In the lab, CdSe (hexagonal, P63mc) shows an electron affinity of 4.95 eV.
Task: estimate the GGA-PBEsol result for wurtzite CdSe(10-10) (3.7 Å film).
Answer: electron affinity χ 3.87 eV

Q: What does PBE+D3(BJ) give for HfSSe (Cm)?
A: The orientationally averaged effective hole mass (harmonic average) is 0.363 mₑ.

Task: estimate the GGA-PBEsol result for the (11-20) surface of Zn2STe (R3m) (6.1 Å film).
Answer: mean nearest-neighbour (NN) spacing 2.352 angstrom, slab thickness between the outermost nuclei 4.689 angstrom and minimum interatomic distance 2.249 angstrom

Task: estimate the PET-OMat-S (machine-learned potential) result for HfCoSi (F-43m).
Answer: K_0 144 GPa

Task: estimate the r2SCAN+D3(BJ) result for a nanosheet of WSeTe (P63mc) (2 layers).
Answer: electron band mass 0.36 mₑ

Task: estimate the PET-OMAD-S (machine-learned potential) result for PdSeS (Pca21).
Answer: polycrystalline shear modulus in the Voigt-Reuss-Hill approximation 20.87 GPa, E_Hill 53.00 GPa, Poisson's ratio ν_H in the Hill approximation 0.270, longitudinal wave velocity of the polycrystalline aggregate 3.302 km/s, transverse sound velocity v_t of the polycrystalline aggregate 1.854 km/s and elastic-constant Debye temperature T_D 227.0 K

Task: estimate the GGA-PBE result for the (10-10) surface of WN (P63mc) (7.6 Å film).
Answer: surface energy per unit area 1.29 J/m^2

Q: What does GGA-PBE give for layered LiNbO2(11-20) (5.8 Å film) (remark: doubtful: the gap is so narrow that the bands may be crossed or inverted)?
A: The calculated smallest direct gap is 0.153 eV.

Task: estimate the r²SCAN result for ScInO3 (R3c).
Answer: volume per atom 12.2 Å³ per atom

When CdAl2O4 (Fd-3m) is measured, the formation enthalpy is -1917 kJ/mol (298 K, Kubaschewski's thermochemical tables).
Q: What does GGA-PBEsol give for spinel CdAl2O4 (Fd-3m)?
A: The E_form is -2.49 eV/atom.

Q: What does GGA-PBEsol give for MnCoNi2 (Pmmm) (remark: not the ground state; doubtful)?
A: The magnetization M is 0.64 Bohr magnetons per atom.

Task: estimate the GGA-PBEsol result for a neutral N vacancy defect (next to 3 Sn) in Sn3Si3N8 (P-6) (28-atom cell, from the pure elements) (remark: doubtful: the cell's symmetry or starting geometry may have kept it from a lower structure).
Answer: defect formation energy 1.37 eV

Q: What does GGA-PBEsol give for a neutral Te interstitial in PtTe2 (P-3m1) (27-atom cell)?
A: The DOS near E_F (about ±0.4 eV) is 0.452 states/eV per atom.

Q: What does RPBE give for hcp Li(0001) (P63/mmc) (10.2 Å film)?
A: The DOS near E_F (about ±0.2 eV) is 0.512 states/eV per atom.

Task: estimate the r²SCAN result for neutral O in an interstitial position in perovskite KMgF3 (Pm-3m) (40-atom cell, from the pure elements) (remark: doubtful: it includes the strain energy of another functional's geometry).
Answer: defect formation energy 3.64 eV

Task: estimate the HSE result for a neutral Te antisite on the Hg site (site 2 of 2) in ZnCd2Hg3S3Te3 (Cm) (36-atom cell).
Answer: calculated maximum bandgap in the neighbourhood of the Fermi energy 0.556 eV and calculated electronic gap between occupied and empty levels 0.556 eV